## beta-TeO2 [Pbca], +1.6% uniaxial strain along [001]
HSE06+D3 results
calculated minimum direct band gap: 3.470 eV
measured: unstrained TeO2 (Pbca): optical gap 3.7 eV (optical absorption)

## trigonal ScHfTaO6 [P-31c, no. 163], biaxially strained by -2.25% in the (0001) plane, cell otherwise fixed
HSE results
calculated minimum direct band gap: 5.532 eV
ΔE vs. the undeformed cell: 22.12 meV per atom
mean in-plane stress σ∥ (positive = tensile): -13.47 GPa

## monoclinic AsFCl2 [Cm, no. 8], at a pressure of 2 GPa
HSE06+D3(BJ) results
calculated minimum direct band gap: 4.349 eV
harmonic mean of the directional hole effective masses: 1.360 mₑ

## chalcopyrite AgInSe2 [I-42d]
HSE results
calculated minimum direct band gap: 0.982 eV
measured: band gap 1.24 eV (chalcopyrite, direct)

## triclinic Mg2SiGeO6 [P1, no. 1], -0.75% strain applied along the [001] axis
HSE06@PBE results
calculated minimum direct band gap: 2.486 eV

## ZrTi3Se12 [Cm], -1% uniaxial strain along [100]
vdW-DF-cx results
remark: doubtful: the gap is so narrow that the bands may be crossed or inverted
calculated minimum direct band gap: 0.174 eV

## monoclinic Bi3SbS3 [P2_1/m, no. 11], biaxial ε∥ = -1%, (100) plane
HSE results
calculated minimum direct band gap: 1.131 eV

## Ag2MgC2O6 [R-3]
HSE06@PBE results
calculated minimum direct band gap: 3.512 eV

## tetragonal GeSe2 [I-42d, no. 122], biaxial ε∥ = -1%, (110) plane
PBEsol+D3(BJ) results
calculated minimum direct band gap: 1.792 eV
measured: unstrained GeSe2 (P21/c): band gap 2.5 eV (crystalline)

## tetragonal Na2SnBrI3 [I4mm, no. 107]
r2SCANh results
calculated minimum direct band gap: 1.632 eV

## rhombohedral CuGePS [R3m, no. 160], shear strain of +1.5% between the [0001] and [1-100] directions
HSE results
calculated minimum direct band gap: 0.643 eV
ΔE vs. the undeformed cell: 0.561 meV per atom
τ_shear: 0.630 GPa

## rhombohedral KNaSr2Cl6 [R3, no. 146], biaxial ε∥ = -1.6%, (10-10) plane
HSE results
calculated minimum direct band gap: 6.657 eV
ΔE vs. the undeformed cell: 1.685 meV per atom
mean in-plane stress σ∥ (positive = tensile): -0.454 GPa

## rhombohedral PbZnTe2 [R3m, no. 160], biaxially strained by +2% in the (0001) plane, cell otherwise fixed
DD-r2SCANH results
calculated minimum direct band gap: 1.304 eV

## ZnIn2GeO6 [R3], -2.4% uniaxial strain along [0001]
GW (G₀W₀@r2SCAN) results
calculated minimum direct band gap: 3.567 eV

## tetragonal KrF2 [P4_2/mnm, no. 136], at a pressure of 4 GPa
optPBE-vdW results
calculated minimum direct band gap: 2.939 eV

## monoclinic Cd4Hg2SeTe5 [Cm, no. 8], at a pressure of 1 GPa
HSE results
calculated minimum direct band gap: 0.903 eV

## monoclinic ordered Hf0.25Zr0.75S2 [C2/m, no. 12], shear strain of +5.4% between the [010] and [100] directions
HSE06@PBE results
calculated minimum direct band gap: 1.936 eV

## orthorhombic Sr3SnF2 [Cmcm, no. 63], at a pressure of 1 GPa
rVV10 results
calculated minimum direct band gap: 0.901 eV

## KMgCuSe2 [P2/c], on the lattice of KMgCuS2
DD-PBE0 results
calculated minimum direct band gap: 3.308 eV

## tetragonal Ga3PAs2 [I-4m2, no. 119]
MN15 results
calculated minimum direct band gap: 3.147 eV

## orthorhombic NaO [Cmce, no. 64]
TASK results
calculated minimum direct band gap: 4.642 eV

## monoclinic CsAgS3 [C2/c, no. 15], biaxially strained by +2% in the (001) plane, cell otherwise fixed
HSE results
calculated minimum direct band gap: 2.753 eV
harmonic mean of the directional hole effective masses: 3.817 mₑ
ΔE vs. the undeformed cell: 1.294 meV per atom
mean in-plane stress σ∥ (positive = tensile): 0.401 GPa

## trigonal Sn2TiS6 [P-31m, no. 162]
HSEsol results
calculated minimum direct band gap: 1.093 eV

## rhombohedral ordered AlP0.2Sb0.8 [R3m, no. 160]
r²SCAN results
calculated minimum direct band gap: 0.651 eV

## GeBiSbTe4, 2D sheet, +3.6% in-plane biaxial strain
HSEsol results
calculated minimum direct band gap: 0.506 eV

## triclinic C8H5ClN4 [P-1, no. 2], biaxial ε∥ = +0.5%, (001) plane
DD-r2SCANH results
calculated minimum direct band gap: 5.399 eV

## NaInSe2 [I-42d], on the lattice of NaInS2
SCAN0 results
calculated minimum direct band gap: 3.593 eV

## tetragonal Sr2Sc2O5 [P4/mmm, no. 123], biaxial ε∥ = -2.25%, (100) plane
DFT-LDA results
calculated minimum direct band gap: 2.059 eV

## CS2 [Pbcn], at 2 GPa
HSE06+D3 results
calculated minimum direct band gap: 3.572 eV
harmonic mean of the directional hole effective masses: 0.897 mₑ

## HfTi3O8 [C2/m]
HSE results
calculated minimum direct band gap: 3.456 eV

## orthorhombic Mg2AsN3 [Cmce, no. 64], at the lattice parameters of Mg2PN3
DSH results
calculated minimum direct band gap: 4.601 eV

## scheelite-type BaWO4 [I41/a], -2.4% uniaxial strain along [001]
HSE results
calculated minimum direct band gap: 6.348 eV
ΔE vs. the undeformed cell: 2.067 meV per atom
tension-positive uniaxial stress: -1.452 GPa